Simulation summary

compound & symmetry & case & theory & volume per atom [Å^3/atom] & lab value \\
\hline
LaLi$_{2}$AgP$_{2}$ & P$\bar{3}$m1 & -3% uniaxial strain along [0001] & DFT (LDA) & 16.6 & - \\
ZnSrO$_{2}$ & R$\bar{3}$m & -1% biaxial strain in the (10-10) plane & DFT-PBEsol & 18.3 & unstrained ZnSrO2 (Pnma): volume 13.90 Å³/atom (diffraction) \\
ordered Mg$_{0.5}$Hg$_{0.5}$S$_{0.25}$Se$_{0.75}$ & P3m1 & -3% biaxial strain in the (10-10) plane & DFT-HSE06 & 26.2 & - \\
ZnBaSbH & P3m1 & - & DFT-PBEsol & 22.4 & - \\
SnCd$_{4}$Se$_{5}$ & I4/mmm & -1% uniaxial strain along [110] & DFT (LDA) & 22.5 & - \\
SnHgMg$_{2}$ & Fm$\bar{3}$m & - & BLYP & 23.8 & - \\
Al$_{3}$GaN$_{3}$P & P3m1 & - & rVV10 & 13.9 & - \\
delafossite AgAlO2 & R-3m & - & DFT-PBEsol & 11.0 & AgAlO2 (P63/mmc): volume 11.09 Å³/atom (diffraction) \\
GaBP$_{2}$ & P$\bar{4}$m2 & at 8 GPa & DFT (LDA) & 14.5 & - \\
ordered Cs$_{0.5}$Na$_{0.5}$CdAs & P$\bar{3}$m1 & - & DFT-HSE06 & 28.7 & - \\
ordered Mg$_{0.2}$Hg$_{0.2}$Zn$_{0.6}$Te & R3m & - & DFT-HSE06 & 31.2 & - \\
Al$_{2}$GaHf & I4/mmm & - & DFT-PBEsol & 16.8 & - \\
Ca3CoC4 & C2/m & +0.5% biaxial strain in the (100) plane & DFT-PBEsol & 14.9 & - \\
Au2Al2SeS3 & Pm & - & rVV10 & 23.7 & - \\
GaAlBaB$_{2}$O$_{7}$ & R3 & -1.2% uniaxial strain along [11-20] & DFT-PBEsol & 15.1 & - \\
WSrS$_{4}$ & I4$_{1}$/a & - & vdW-DF2 & 28.2 & - \\
NiCuO$_{2}$ & C2/m & +1% biaxial strain in the (001) plane & PET-OMat-S (machine-learned potential) & 10.1 & - \\
Na2AcYTe3S & Pm & - & DFT-r2SCAN & 32.8 & - \\
InAl5P6 & P3m1 & - & DFT-HSE06 & 21.3 & - \\
Ti$_{2}$Se & P6$_{3}$/mmc & - & DFT (LDA) & 16.5 & Ti2Se (Pnnm): volume 16.46 Å³/atom (diffraction) \\
CuNaS & P6$_{3}$/mmc & - & HSE12s & 18.0 & - \\
γ-InSe & R3m & - & PET-OMat-S+D3(BJ) (machine-learned potential) & 29.3 & - \\
MoFr$_{2}$OCl$_{5}$ & I4mm & - & DFT-PBEsol & 30.4 & - \\
ordered Cd$_{0.25}$Hg$_{0.25}$Zn$_{0.5}$Se & P3m1 & at 4 GPa & DFT-PBEsol & 23.8 & - \\
InKRbF$_{5}$ & Pmmm & - & r2SCAN+D3(BJ)-ATM & 19.8 & - \\
YLiS$_{2}$ & R$\bar{3}$m & - & DFT (LDA) & 19.0 & - \\
Ca$_{2}$SrO$_{3}$ & P$\bar{3}$m1 & at 12 GPa & DFT-r2SCAN & 13.6 & - \\
TaAlPb$_{2}$O$_{6}$ & Fm$\bar{3}$m & -2% biaxial strain in the (001) plane & DFT (LDA) & 11.4 & - \\
ordered Cd$_{0.25}$Zn$_{0.75}$Se & P$\bar{4}$m2 & -0.75% biaxial strain in the (110) plane & DFT-PBEsol & 23.6 & - \\
ordered CsNaMg$_{0.5}$Zn$_{0.5}$O$_{2}$ & C2 & - & r2SCAN+D3(BJ)-ATM & 16.4 & - \\
HfBaN$_{2}$ & P4/nmm & - & MS0 & 17.7 & - \\
LaTi2PdIr & I4mm & - & MACE-MPA-0 (machine-learned potential) & 20.8 & - \\